Simulation summary

| compound | symmetry | case | lab value | theory | result |
|---|---|---|---|---|---|
| ScBi2AlO6 | R3 | - | - | DFT (PBE) | mean atomic volume 16.4 Å^3/atom |
| CsLaHf$_{2}$O$_{6}$ | P4/mmm, no. 123 | - | - | DFT (PBE) | E$_{f}$ -3.23 eV per atom |
| NaCl-type magnesium selenide | - | - | - | DFT (PBE) | harmonic mean of the directional hole effective masses 0.349 mₑ |
| MnFeTe$_{2}$ | P$\bar{3}$m1, no. 164 | +1% uniaxial strain parallel to [0001] | - | DFT (PBE) | mean atomic volume 19.9 Å^3/atom |
| SrZrO2Se | P4/mmm | - | - | DFT (PBE) | E$_{f}$ -2.54 eV per atom |
| MnP-type IrSi | Pnma | - | - | DFT (PBEsol) | density of states within about 0.4 eV of the Fermi energy 0.363 states/eV per atom |
| BO$_{2}$N | - | 2D sheet | - | SevenNet-0 (machine-learned potential) | minimum optical phonon frequency ω$_{min}$ at the Γ point (imaginary modes negative) -595.1 cm⁻¹ |
| Na$_{2}$PdC$_{2}$ | P$\bar{3}$m1, no. 164 | - | smallest direct gap 2.09 eV (powder, diffuse reflectance) | HSE06 hybrid DFT | calculated band gap 1.51 eV |